DFT results

FeBiBa₂S₅ (space group #62) | revPBE | lattice constant a: 12.402 Å | lattice constant b: 8.973 Å | lattice constant c: 9.246 Å; vs measured: a = 12.096, b = 8.893, c = 8.824 Å (orthorhombic Pnma, powder, 300 K, synchrotron XRPD Rietveld, on the paper's own axes)
wurtzite BeO (space group P63mc) | revPBE+D3 | lattice constant a: 2.685 Å | lattice constant c: 4.361 Å; vs measured: a = 2.7, c = 4.384 Å (hexagonal)
tetragonal AuCsCl₃ perovskite (space group #139) | optB88-vdW | lattice constant a: 7.412 Å | lattice constant c: 10.885 Å; vs measured: a = 7.49, c = 10.87 Å (tetragonal perovskite superlattice)
demicheleite-(Cl) (bismuth sulfochloride) | DFT-PBEsol | lattice constant a: 7.701 Å | lattice constant b: 3.954 Å | lattice constant c: 10.042 Å; vs measured: a = 7.7, b = 4, c = 9.87 Å (diffraction, on the paper's own axes)